Simulation summary

## Tb4As3S (I4/mmm, No. 139)
r2SCAN meta-GGA results
remark: 4f moments left out
magnetization M: 0.0 μB per atom

## Ti3Sn2O10 (Cmm2, No. 35)
r2SCAN meta-GGA results
self-trapped hole level depth: 1.03 eV
stabilisation energy of the self-trapped hole relative to the delocalised hole: 0.21 eV
energy level above the VBM of a hole self-trapped on O: 1.03 eV

## gamma-Ca2SiO4 (Pnma)
HSE06 with spin-orbit coupling where it matters, over all directions results
average electron effective mass: 0.57 m₀

## Sr2GeS4 (Ama2, No. 40), (001) surface
r2SCAN meta-GGA results
specific surface energy: 0.5 J m⁻²

## BaAgP (P6_3/mmc, No. 194), elements: metals
r2SCAN meta-GGA results
remark: another defect is cheaper
formation energy E_f of the most favorable swap defect between two different elements: 4.08 eV

## Pd5Te2 (C2/m, No. 12), (20-1) surface
RPBE results
H adsorption energy (RPBE): -0.22 eV
S adsorption energy (RPBE): -0.603 eV
RPBE adsorption energy difference E_ads(H) − E_ads(S): 0.38 eV

## A15 Nb3Sn (Pm-3n, No. 223), (211) surface
r2SCAN meta-GGA results
work function φ: 4.0 eV

## Li2ZrN2 (P-3m1, No. 164)
r2SCAN meta-GGA results
E_form: -1.3 eV/atom

## GdZn2 (Imma), (011) surface
r2SCAN meta-GGA results
work function φ: 3.3 eV

## LiHfSe2 (P-3m1), (10-12) surface, slab: large
RPBE results
O adsorption energy (RPBE): -0.82 eV
energy of adsorption of SH (GGA-RPBE): -0.91 eV
energy of adsorption of O minus that of SH using the Hammer–Hansen–Nørskov revised PBE (RPBE) functional: 0.09 eV

## Pb3(BO3)2 (C2/m)
r2SCAN+rVV10 results
E_form: -1.9 eV/atom

## Er2Ni2Au (Cmmm), no spin
r2SCAN meta-GGA results
D_calc: 11.77 g/cc
density of states at the Fermi level: 0.674 per eV per atom

## NaSn2Te3 (C2/m, No. 12)
r2SCAN+rVV10 results
shear modulus G: 17 GPa
Young's modulus of elasticity: 46 GPa

## pyrochlore Gd2Ti2O7, (331) surface
r2SCAN meta-GGA results
specific surface energy: 1.2 J m⁻²

## InGeSe3 (P-31m)
HSE06 hybrid DFT results
computed bandgap energy: 1.2 eV

## Ca2Rh3P3 (Immm, No. 71), (116) surface
r2SCAN meta-GGA results
work function φ: 4.0 eV

## Cu19Sn16 (P1, No. 1)
RPBE results
remark: −0.54 eV and −0.75 eV on other faces
energy of adsorption of CO (GGA-RPBE): -0.55 eV

## BaMg2Si2O7 (Cmcm)
r2SCAN meta-GGA results
mean atomic volume: 14 Å³/atom
measured: BaMg2Si2O7 (C2/c): volume 13.19 Å³/atom (diffraction)

## VCr3Ga2C2 (P3m1, No. 156)
r2SCAN meta-GGA results
magnetization M: 0.0 μB per atom

## MoSeS (P-3m1), C on S's site
the study of a defect (r2SCAN+rVV10, along one configuration coordinate) results
FWHM of the defect emission band at room temperature: 0.09 eV

## CaIrSi2 (Cmcm, No. 63), (100) surface
r2SCAN meta-GGA results
specific surface energy: 1.3 J m⁻²

## AgGa2PSe2 (I-4m2, No. 119)
r2SCAN+rVV10 results
formation energy E_f of the most favorable swap defect between two different elements: 1.15 eV

## Pt4AlGe3 (Pm), (101) surface
r2SCAN meta-GGA results
specific surface energy: 1.4 J m⁻²

## La2Cu2Sn (Cmmm, No. 65), (041) surface
r2SCAN meta-GGA results
specific surface energy: 0.8 J m⁻²